DFT results

| Formula | Space group | System | lab value | Functional | Result |
|---|---|---|---|---|---|
| Cs2AgBiBr6 | Fm-3m | at 4.5 GPa | - | DFT-PBEsol | volume 31.0 Å³/atom |
| monoclinic Pb<sub>3</sub>Sn<sub>2</sub>Se<sub>2</sub>Te<sub>3</sub> | C2/m | - | - | DFT-HSE06 | volume 31.4 Å³/atom |
| rhombohedral SnGeGa<sub>4</sub>Se<sub>8</sub> | R3m | keeping the SnGeIn<sub>4</sub>Se<sub>8</sub> lattice | - | DFT-PBEsol | calculated band gap 0.00 eV |
| cubic VSi<sub>2</sub> | Fm-3m | - | VSi2 (P6422): volume = 12.82 Å³/atom (diffraction) | MACE-MPA-0 (machine-learned potential) | volume 14.7 Å³/atom |
| monoclinic Cu<sub>2</sub>ZnSiSe<sub>2</sub>Te<sub>2</sub> | C2 | - | - | PBEsol+U | mean electron effective mass 0.10 m_e |
| monoclinic ZrW<sub>2</sub>HfC<sub>4</sub> | C2/m | keeping the ZrW<sub>2</sub>TiC<sub>4</sub> lattice | - | DFT-r2SCAN | calculated band gap 0.00 eV |
| ScV2B6 | P63/mmc | - | - | RPA@r2SCAN | energy relative to the P6/mmm order with 50% unlike pairs -8.614 meV/atom |
| rhombohedral Pt<sub>5</sub>Cu<sub>3</sub> | R-3m | - | - | MACE-MPA-0 (machine-learned potential) | lowest optical phonon at the zone centre (negative if imaginary) 68.45 cm⁻¹ |